Computed values

Cs2S [Fm-3m] / rSCAN / volume 45.3 Å³ per atom; vs measured: Cs2S (Pnma): volume 39.93 Å³/atom (diffraction)
YCo2Ge2 [#139], +3% (001) biaxial strain / MACE-MPA-0 (machine-learned potential) / volume 16.5 Å³ per atom
ZrRuCl6 [#157] / rVV10 / elastic constant C33 78.61 GPa / elastic constant C44 4.49 GPa / Poisson's ratio (Hill average) 0.290
Ga3AlAsSb3 [#25] / SevenNet-0 (machine-learned potential) (remark: without LO-TO splitting) / highest zone-center phonon 294 cm⁻¹